A-Gd₂O₃ was studied in PBEsol, where its maximum local spin moment equals 6.778 Bohr magnetons and its energy relative to the C2/m phase equals 6.72 meV per atom.
Within PBE, NiCu3Al6 (P3m1) is found to have a maximum local spin moment of 0.000 Bohr magnetons.
Within LDA, Mn2ZrPbO6 (R3) is found to have a maximum local spin moment of 4.398 Bohr magnetons.
Within r2SCAN, CrFeAsO₅ (C2/c, monoclinic) is found to have a maximum local spin moment of 3.700 Bohr magnetons.
Within PBE, VHf₂S₆ (P-3m1, trigonal) is found to have a maximum local spin moment of 1.410 Bohr magnetons.
ZrTi2Ni9 (R-3m) was studied in PBE, where its maximum local spin moment equals 0.000 Bohr magnetons.
Within r2SCAN, CoFe₃P₄O₁₆ (Pm, monoclinic) is found to have a maximum local spin moment of 4.160 Bohr magnetons.
GaVO₂F₂ (C2/c, monoclinic) was studied in PBE+U, where its maximum local spin moment equals 1.900 Bohr magnetons.
Ag₃V₄BaO₁₂ (Im-3, cubic) was studied in PBE+U, where its maximum local spin moment equals 0.750 Bohr magnetons.
tetragonal perovskite VPbO₃ (ferromagnetic (110) planes stacked antiferromagnetically) was studied in HSE06, where its maximum local spin moment equals 0.991 Bohr magnetons.
Within r2SCAN, AgMn₃O₄ (R-3c, rhombohedral) is found to have a maximum local spin moment of 4.270 Bohr magnetons.
ZnCoTe₂ (P-4m2, tetragonal) (+3% biaxial strain parallel to (001)) was studied in B3LYP, where its maximum local spin moment equals 2.273 Bohr magnetons.
In experiments on unstrained CuCl2 (monoclinic layered, C2/m), the ordered moment is 0.5 μB (for Cu, 2 K, neutron powder diffraction). Within r2SCANh, tolbachite (CuCl2) (C2/m) (+4.5% shear strain between [100] and [010]) is found to have a maximum local spin moment of 0.593 Bohr magnetons.
Al₃CrLu₂ (P6₃/mmc, hexagonal) was studied in PBE, where its maximum local spin moment equals 2.710 Bohr magnetons.
Within PBE+U, VCuLa₄O₈ (Cmmm, orthorhombic) is found to have a maximum local spin moment of 1.810 Bohr magnetons.
Within r2SCAN, AgFeNbO4 (P4122) is found to have a maximum local spin moment of 3.620 Bohr magnetons.
Within PBE, La5FePb3 (P63/mcm) is found to have a maximum local spin moment of 0.430 Bohr magnetons.
Within vdW-DF, Al₄CuCdO₈ (F-43m, cubic) is found to have a maximum local spin moment of 0.584 Bohr magnetons.
Ru₃VZr₂Si₃ (Amm2, orthorhombic) (shear strain of +5.4% between the [100] and [010] directions) was studied in PBE (remark: doubtful: differences from other cells or methods may come from unequal k-meshes, smearings or other settings), where its maximum local spin moment equals 0.952 Bohr magnetons.
Experiment gives unstrained CoFe (ordered CsCl type, Pm-3m) an ordered moment of 3.05 μB (for Fe, approximate). Within PBE, CoFe (Pm-3m, cubic) (lattice parameters set to TiCo values) is found to have a maximum local spin moment of 2.948 Bohr magnetons.
Within PBE, Cr2Ni12P7 (P-6) is found to have a maximum local spin moment of 2.900 Bohr magnetons.
Within WC, Cr₂MnO₄ (I4₁md, tetragonal) (-1.5% biaxial strain parallel to (100)) is found to have a maximum local spin moment of 4.237 Bohr magnetons.
VNaOH₃ (P-1, triclinic) (lattice parameters set to NaNbOH₃ values) was studied in PBE (remark: doubtful), where its maximum local spin moment equals 0.768 Bohr magnetons.
Measurements on V2O3 (R-3c) find an ordered moment of 1.2 μB (for V). Within LDA, karelianite (V₂O₃) is found to have a maximum local spin moment of 0.863 Bohr magnetons.